DFT results

- Al1 B1 O4 V1 in Pnma, no. 62: r2SCAN+U formation energy -2.75 eV per atom
- Ca2SnN2 in Cmce: r²SCAN shear modulus 56 GPa, Young's modulus 137 GPa
- B3 calcium telluride: r2SCAN+rVV10 net magnetic moment 0.00 μB per atom
- Co2 Cu3 N3 Sr2 in P4mm, no. 99: r²SCAN largest atomic moment 1.35 μB, magnetisation 0.00 T, lead of parallel spins over the best other order -258 meV per magnetic atom
- Ge1 N4 Zr2 in Cmmm, no. 65: r²SCAN net magnetic moment 0.00 μB per atom
- C3 Nb2 Ti1 in P-3m1, no. 164: r²SCAN volume 10.9 Å³ per atom
- Mn1 Ni1 Y2 in Pmc21, no. 26: r²SCAN density 5.45 g/cm³, energy above competing phases 45 meV/atom, cohesive energy 4.21 eV/atom, states at Fermi level 0.64 per eV per atom
- B4 F28 Li4 Si3 in I-43m, no. 217: HSE calculated least direct gap 9.64 eV
- Mg3 O5 Se1 in R-3m, no. 166: r2SCAN+rVV10 net magnetic moment 0.00 μB per atom
- Er1 Fe1 Zn2 in R3m, no. 160: r²SCAN (remark: 4f moments left out) net magnetic moment 0.00 μB per atom
- K2Sn2Se3 in P213: r²SCAN share of the positive part of the expansion at 300 K that modes with a negative Grüneisen parameter cancel, by r2SCAN 0.00 %
- Ca2 Cl2 S1 in R-3m, no. 166: derived from diffusion Monte Carlo on cohesion (with LDA's fixed nodes) and from the RPA on formation and cohesion (on r2SCAN's orbitals) shortfall of the RPA's cohesive energy 0.31 eV per atom
- BPTeSe3 in R3m: r2SCAN+rVV10 net magnetic moment 0.00 μB per atom
- CaMn2GeN4 in P1: r²SCAN volume 11.4 Å³ per atom
- O7 Os1 Sb2 in Cc, no. 9: r2SCAN+rVV10 density 7.83 g/cm³, energy above competing phases 86 meV/atom, cohesive energy 4.71 eV/atom, states at Fermi level 0.23 per eV per atom
- Zr5O3 in Pmc21: r²SCAN net magnetic moment 0.00 μB per atom
- Hf1 Pt1 Se6 Te1 in P2/m, no. 10: r2SCAN+rVV10 formation energy -0.64 eV per atom
- Al4Si13 in R3m, no spin: r²SCAN formation energy 0.18 eV per atom
- NiInO3 in Pnma: r2SCAN+U net magnetic moment 0.20 μB per atom
- Hf2 O3 Ti1 in P-62m, no. 189: r2SCAN+rVV10 formation energy -2.82 eV per atom
- zinc thioaluminate in Cc, no. 9: r²SCAN volume 25.5 Å³ per atom [experiment: ZnAl2S4 (Fd-3m): volume 17.88 Å³/atom (diffraction)]
- Nb2 O1 Te2 in P21/m, no. 11: r2SCAN+rVV10 volume 21.7 Å³ per atom
- C4 Ta1 Tc4 Zr3 in Pma2, no. 28: r²SCAN net magnetic moment 0.00 μB per atom
- C2 Mn2 Ta1 in R-3m, no. 166, double counting: fixed, bands: r2scan, kelvin: 600: r2SCAN+DMFT at 600 K with a fixed double counting, paramagnetic paramagnet's gap by DMFT 0.0 eV, largest instantaneous local moment along one axis by DMFT 2.25 μB
- Ba3 O8 Sb2(11-23) surface in R-3m, no. 166: r²SCAN surface energy 0.61 J/m²
- Zr5FeAu2 in Fmmm: r²SCAN net magnetic moment 0.00 μB per atom
- As1 Mg3 P2 Y1 in R-3m, no. 166: r2SCAN+rVV10 formation energy -1.06 eV per atom
- F8 Sb1 V1 in P-1, no. 2: r2SCAN+rVV10 (remark: the magnetic order is undecided) net magnetic moment 0.20 μB per atom
- tin diselenide in C2/m, no. 12: the learned potential PET-MAD, at its own relaxed structure and not DFT's volume in a learned potential, at its own relaxed structure 34.80 Å³ per atom, formation energy in a learned potential, at its own relaxed structures -0.343 eV per atom, energy above rivals in a learned potential, at its own relaxed structures 72 meV per atom [experiment: SnSe2 (P-3m1): volume 25.64 Å³/atom (diffraction), formation enthalpy -124.7 kJ/mol (298 K)]
- Co3 Ni3 P2 S1 in P-62m, no. 189: r²SCAN bulk modulus 188 GPa
- Ge2 Li2 Mo9 O24 Y2 in R-3m, no. 166: r2SCAN+rVV10 net magnetic moment 0.00 μB per atom
- Co2 O5 P1 in C2/c, no. 15: r2SCAN+U largest atomic moment 2.93 μB, magnetisation 0.00 T, lead of parallel spins over the best other order -116 meV per magnetic atom